{"compound": "SnGeS4", "space_group": "P3m1, no. 156", "method": "PBE", "remark": "doubtful", "orientationally averaged effective hole mass (harmonic average) [m_0]": 1.230}
{"compound": "Na2O", "space_group": "Pn-3m", "method": "RPBE", "cell volume per atom [Å^3/atom]": 22.3, "observed": "Na2O (Fm-3m): volume = 14.25 Å³/atom (diffraction)"}
{"compound": "SnOS", "space_group": "P4/nmm", "method": "LDA", "cell volume per atom [Å^3/atom]": 15.2}
{"compound": "GeBi2Te4", "system": "two-dimensional structure", "method": "HSE06@PBE", "calculated minimum direct band gap [eV]": 1.559}
{"compound": "RuAsP", "space_group": "Pmn2_1, no. 31", "system": "-2.25% uniaxial strain parallel to [001]", "method": "PET-MAD-S 1.6+D3(BJ) (machine-learned potential)", "strain-induced change in total energy [meV atom⁻¹]": 9.019, "axial stress under uniaxial loading (tensile positive) [GPa]": -8.491}
{"compound": "GaAlO3", "space_group": "Cm, no. 8", "method": "PBE+D3(BJ)", "orientationally averaged effective hole mass (harmonic average) [m_0]": 3.779}
{"compound": "CoAg", "space_group": "P4/nmm, no. 129", "method": "EAM (force field)", "isotropic shear modulus μ (Hill approximation) [GPa]": 45.99, "polycrystalline Young's modulus (Hill) [GPa]": 123.9, "stiffness matrix element C11 [GPa]": 209.4, "stiffness matrix element C12 [GPa]": 82.19, "stiffness matrix element C13 [GPa]": 121.9, "stiffness matrix element C33 [GPa]": 151.0}
{"compound": "Zr3Se5S", "system": "two-dimensional structure", "method": "PBE", "calculated bandgap [eV]": 0.59}
{"compound": "marcasite-type OsP2", "method": "PBE", "calculated minimum direct band gap [eV]": 1.087}
{"compound": "HfOs", "space_group": "Pm-3m, no. 221", "system": "(111) in-plane biaxial strain of -2%", "method": "rev-vdW-DF2", "remark": "without LO-TO splitting", "highest phonon wavenumber at q = 0 (without LO–TO splitting) [cm-1]": 169}
{"compound": "Sn2Ge3Si3", "space_group": "Cm, no. 8", "system": "-0.5% uniaxial strain parallel to [100]", "method": "GFN1-xTB (tight binding)", "cell volume per atom [Å^3/atom]": 25.0}
{"compound": "MoWS2Se2", "space_group": "P-6m2, no. 187", "system": "biaxially strained by +1.5% in the (0001) plane, cell otherwise fixed", "method": "PBE+D3(BJ)", "orientationally averaged effective hole mass (harmonic average) [m_0]": 0.702, "strain-induced change in total energy [meV atom⁻¹]": 6.374, "average in-plane normal stress (+ tensile, − compressive) [GPa]": 3.732}
{"compound": "GePb4C", "space_group": "P3m1, no. 156", "method": "PBEsol", "formation energy per atom [eV per atom]": 0.56}
{"compound": "CdSiAs2", "space_group": "P3m1", "system": "at 3 GPa", "method": "LDA", "relative volume change [%]": -4.352}
{"compound": "SrSc2TiO6", "space_group": "R32, no. 155", "method": "PBEsol", "density ρ [g cm⁻³]": 4.316, "average nearest-neighbor distance [Å]": 1.955, "a [Å]": 5.525, "lattice parameter c [Å]": 14.03, "mean bond length between the Sc site and its 6 nearest neighbours [Å]": 2.105}
{"compound": "BaH2", "space_group": "P-62m, no. 189", "method": "HSE06@PBE", "calculated minimum direct band gap [eV]": 4.400}
{"compound": "TaSb2VO10", "space_group": "Amm2", "system": "+2.25% biaxial strain in the (010) plane", "method": "PBEsol", "a [Å]": 7.092, "cell parameter along the b axis [Å]": 6.858, "lattice parameter c [Å]": 9.524, "density ρ [g cm⁻³]": 4.556, "average nearest-neighbor distance [Å]": 1.853, "minimum first-shell distance around Sb [Å]": 1.900}
{"compound": "InGaCuO4", "space_group": "R3m, no. 160", "system": "-1% uniaxial strain parallel to [0001]", "method": "PBEsol", "near-Fermi-level density of states (DOS, window half-width ≈ 0.2 eV) [states/eV per atom]": 0.277, "spin polarization P close to the Fermi level [%]": -87.55, "largest atomic spin magnetic moment [μB]": 0.614, "strain-induced change in total energy [meV atom⁻¹]": 0.268, "axial stress under uniaxial loading (tensile positive) [GPa]": -1.306}
{"compound": "RuPdZn2", "space_group": "Pmm2, no. 25", "method": "PET-MAD-S 1.6 (machine-learned potential)", "cell volume per atom [Å^3/atom]": 13.9}
{"compound": "Cr3RuAs4", "space_group": "P2/m, no. 10", "method": "PET-OMat-S (machine-learned potential)", "formation energy per atom [eV per atom]": -0.14}
{"compound": "V2AlO4", "space_group": "I41/amd", "method": "PBE", "largest atomic spin magnetic moment [μB]": 1.630}
{"compound": "MgZnAsF", "space_group": "P3m1, no. 156", "method": "PBE+D3(BJ)-ATM", "formation energy per atom [eV per atom]": -1.07}
{"compound": "sinoite (Si2N2O)", "system": "(001) in-plane biaxial strain of -1%", "method": "HSE06@PBE", "calculated minimum direct band gap [eV]": 6.668}
{"compound": "Ni3Ag3GaBi", "space_group": "Pmm2, no. 25", "method": "PBE", "cell volume per atom [Å^3/atom]": 17.1}
{"compound": "Ti7NbN8", "space_group": "C2/m, no. 12", "system": "-1% uniaxial strain parallel to [100]", "method": "PBEsol", "maximum distance from N to its first-shell neighbors [Å]": 2.162, "average lateral strain [%]": 0.283}
{"compound": "PbTeO3", "space_group": "P2_1/m, no. 11", "system": "+2% uniaxial strain parallel to [010]", "method": "r2SCAN", "effective mass of electrons [m_0]": 1.55}
{"compound": "Cd2Sb2O5", "space_group": "P-3m1", "method": "rev-vdW-DF2", "remark": "doubtful", "near-Fermi-level density of states (DOS, window half-width ≈ 0.2 eV) [states/eV per atom]": 0.067}
{"compound": "CdPbSeTe", "space_group": "P3m1, no. 156", "method": "PBE", "remark": "without LO-TO splitting", "highest phonon wavenumber at q = 0 (without LO–TO splitting) [cm-1]": 159}
{"compound": "GeSi9", "space_group": "I-4", "method": "PBEsol", "transverse acoustic velocity vT in polycrystalline form [km s⁻¹]": 4.781, "Debye temperature derived from elastic moduli [K]": 577.8}
{"compound": "Sr2FeVO6", "space_group": "P4/mmm", "method": "PET-OMat-S (machine-learned potential)", "stiffness matrix element C44 [GPa]": 93.98}
{"compound": "Co4GePt", "space_group": "P-6m2, no. 187", "method": "MACE-MPA-0 (machine-learned potential)", "lowest q = 0 optical phonon frequency ν_opt (minus sign if imaginary) [cm-1]": -40.28}
{"compound": "Zr4S5Se3", "space_group": "Pm, no. 6", "system": "at the lattice parameters of Pt4S5Se3", "method": "PBE", "calculated bandgap [eV]": 0.00}